HSE06 gives 4H-SiC a calculated energy band gap of 3.2 eV. Measurements on SiC (P63mc) find a band gap of 3.3 eV (4H, approximate). PBE predicts that Be₃La₂AsP₃ (space group P6̄m2) has an atomic volume of 23 Å³ per atom. PBE predicts that a gallium-for-tin substitution in tin silicide (SnSi₃) (space group P4̄m2) (1 in 8) has a calculated energy gap between occupied and unoccupied states of 0.000 eV. PBEsol predicts that a (112̄0) slab of Nb₂CoCuSn₂ intermetallic (space group P3m1) (4.3 Å film) has an electron work function of 4.4 eV. HSE06 predicts that Nb substituting for Zr (site 1 of 3) in ZrSiC2 (space group P3m1) (16.7% Nb) has a calculated energy gap between occupied and unoccupied states of 0.000 eV and a largest on-site spin moment of 0.462 μ_B. LDA predicts that a (112̄0) slab of sodium chromium sulfide (NaCrS₂) (space group P3̄m1) (3.5 Å film) has a largest on-site spin moment of 2.770 μ_B. PET-OMat-S (machine-learned potential) predicts that A15 Nb₃Ir has a G_VRH of 108.0 GPa, a Young's modulus E in the Hill approximation of 277.6 GPa, a C11 of 422.6 GPa, a C12 of 111.8 GPa, a C44 of 84.34 GPa and a Poisson's ratio (Hill) of 0.285. PET-OMAD-S (machine-learned potential) gives strontium zinc antimonide (SrZn₂Sb₂) (space group P3̄m1) an atomic volume of 26 Å³ per atom. Measurements on it find a volume of 27.06 Å³/atom (diffraction). PBE predicts that a neutral vacant nitrogen site in tantalum nitride (TaN) (space group P6₃/mmc) (36-atom cell) has an electronic density of states near the Fermi level (within about 0.4 eV) of 0.237 states/eV per atom. r2SCAN predicts that a phosphorus-for-germanium substitution (next to 1 Ge and 3 Si) in Ge₃Si (space group R3m) (1 in 21) (remark: doubtful) has a substitutional energy of 0.7 eV. RPBE predicts that the (001) surface of pyrite-type PtBi2 (space group Pa-3) (13.4 Å film) (remark: doubtful: it includes the strain energy of another functional's geometry) has a γ_surf of 0.6 J/m^2. PBE+D3(BJ) predicts that a sheet of monoclinic InSe (space group C2/m) (4 layers) has an ionization energy of 5.4 eV. LDA gives the (010) surface of Cd2SnO4 (space group Pbam) (10.0 Å film) an E_vac − E_CBM of 5.6 eV. PBE gives alpha-Ta(001) (13.1 Å film) an electron work function of 3.8 eV. In experiments on it, the work function is 4.15 eV (single crystal, (001) face). PBE gives Zr3C2N (space group Immm) a calculated energy band gap of 0.0 eV. PBE predicts that dhcp Al(101̄0) (space group P6₃/mmc) (9.9 Å film) has a γ_surf of 0.9 J/m^2. In experiments on Al (Fm-3m), the mean surface energy is 0.98 J/m² (crystal-vapor).